Simulation summary

- Ti₄HgCa₃O₁₂ in #105: r2SCANh calculated E_g^dir 2.83 eV, calculated E_g (with SOC) 2.78 eV, ρ_calc 5.25 g cm⁻³, formation energy ΔE_cp relative to the most competing phases 19 meV/atom
- AgZn2AuO4 in C2/m: HSE06 calculated E_g^dir 2.76 eV, ρ_calc 7.67 g cm⁻³, formation energy ΔE_cp relative to the most competing phases 63 meV/atom
- Cr₂BeS₄ in #227: HSE06 calculated E_g^dir 2.31 eV
- AlSiS₃ in #148: HSE06+D3 calculated E_g^dir 3.35 eV, ρ_calc 2.75 g cm⁻³, formation energy ΔE_cp relative to the most competing phases 27 meV/atom
- HgCs₂Ge in #63: HSE06 calculated E_g^dir 0.62 eV, calculated E_g (with SOC) 0.60 eV
- CdInGaSnP4 in I-4: HSE06+D3 calculated E_g^dir 1.76 eV, calculated E_g (with SOC) 1.73 eV, ρ_calc 4.82 g cm⁻³, formation energy ΔE_cp relative to the most competing phases 11 meV/atom
- ScCuS₂ in #62: r2SCANh calculated E_g^dir 2.30 eV, ρ_calc 3.94 g cm⁻³, formation energy ΔE_cp relative to the most competing phases 11 meV/atom; vs expt.: ScCuS2 (P3m1): smallest direct gap 2.3 eV (optical absorption)
- TcZnO₃ in #161: HSE06 calculated E_g^dir 2.97 eV